Simulation summary

Measurements on LaVO4 (I41/amd) find a bulk modulus of 93 GPa (nanostructure, high-pressure XRD). Calculations on tetragonal LaVO<sub>4</sub> with r2SCAN yield a bulk elastic modulus of 117 GPa.
Calculations on Ca2BiS (R-3m) with PBEsol yield a bulk elastic modulus of 47 GPa.
With HSE03, we obtain for La<sub>2</sub>AsTe (Pmmn, #59) a bulk elastic modulus of 63 GPa.
With PET-OMat-S (machine-learned potential), we obtain for RbLiCdTe<sub>2</sub> (I-4m2, #119) a bulk elastic modulus of 17 GPa.
Calculations on ordered ScHf<sub>0.5</sub>Zr<sub>0.5</sub>Rh<sub>6</sub> (I4/mmm, #139) with PET-OMat-S (machine-learned potential) yield a bulk elastic modulus of 203 GPa.
Calculations on Ta2VN3 (R32) with PBEsol yield a bulk elastic modulus of 357 GPa.
Calculations on ordered In<sub>0.2</sub>Al<sub>0.8</sub>P<sub>0.6</sub>Sb<sub>0.4</sub> (R3m, #160) with PET-OMAD-S (machine-learned potential) yield a bulk elastic modulus of 64 GPa.
Calculations on ordered Ca<sub>2</sub>Ir<sub>2</sub>GaSi<sub>0.5</sub>Ge<sub>0.5</sub> (I4mm, #107) with r2SCAN yield a bulk elastic modulus of 76 GPa.
Calculations on ScZn<sub>2</sub> (P6/mmm, #191) with PBEsol yield a bulk elastic modulus of 87 GPa.
Calculations on Ag<sub>2</sub>CdGeSeTe<sub>3</sub> (Cm, #8) with PBEsol yield a bulk elastic modulus of 48 GPa.
Calculations on Rb4CdZnSn2 (C2/m) with PBEsol yield a bulk elastic modulus of 14 GPa.
With HSE03, we obtain for Sr4BiP2 (I-42d) a bulk elastic modulus of 33 GPa.
Calculations on TiAgAuGa (P4/nmm, #129) with MACE-MPA-0 (machine-learned potential) yield a bulk elastic modulus of 93 GPa.
With PET-OMAD-S+D3(BJ) (machine-learned potential), we obtain for BiSb<sub>3</sub>Se<sub>2</sub>Te<sub>4</sub> (Pm, #6) a bulk elastic modulus of 47 GPa.
Calculations on Zr<sub>6</sub>MnSn<sub>2</sub> (P-62m, #189) with PET-OMat-S (machine-learned potential) yield a bulk elastic modulus of 103 GPa.
In the lab, ZrO2 (phase not stated) shows a bulk modulus of 212 GPa. Calculations on ZrO2 (P42/nmc) with SevenNet-l3i5 (machine-learned potential) yield a bulk elastic modulus of 159 GPa.